Computed values

Formula & Space group & System & Theory & Cell volume per atom [Å³ per atom] & lab value \\
\hline
Fe$_3$CoPdNi$_7$ & Pmm2, No. 25 & +1.5% biaxial strain in the (001) plane & PET-OMat-S (machine-learned potential) & 11.6 & - \\
TiSiN$_2$O & Cc, No. 9 & - & DFT (PBEsol) & 14.1 & - \\
SiTeO4 & Cmmm & at 5 GPa & DFT (PBE) & 11.0 & - \\
ordered Ge$_{0.5}$Si$_{0.5}$C & P$\bar{6}$m2, No. 187 & at 2 GPa & PBE+D2 & 13.7 & - \\
ScAlO$_3$ (scandium aluminate) & R3c, No. 161 & -3.6% uniaxial strain along [0001] & DFT (PBEsol) & 9.5 & unstrained ScAlO3 (Pnma): volume = 9.30 Å³/atom (diffraction) \\
CsCl-type ZrRu & - & -2.4% biaxial strain in the (001) plane & DFT (r2SCAN) & 16.8 & unstrained ZrRu (Pm-3m): volume = 17.16 Å³/atom (diffraction) \\
ordered Sn$_{0.25}$Si$_{1.75}$GeC & P3m1, No. 156 & - & GFN1-xTB (tight binding) & 16.9 & - \\
TiPtS4 & P2/m & - & PBE+D3(BJ) & 18.2 & - \\
TiMoN & I41md & +1.2% uniaxial strain along [100] & DFT (PBEsol) & 11.9 & - \\
MgZn3O4 & Cm & Cm order & rigid-ion Morse (force field) & 11.7 & - \\
WGeSi & I4mm & at 12 GPa & PET-OMat-S (machine-learned potential) & 13.7 & - \\
L12 Pt3In & Pm-3m & - & DFT (PBE) & 16.6 & volume = 15.86 Å³/atom (diffraction) \\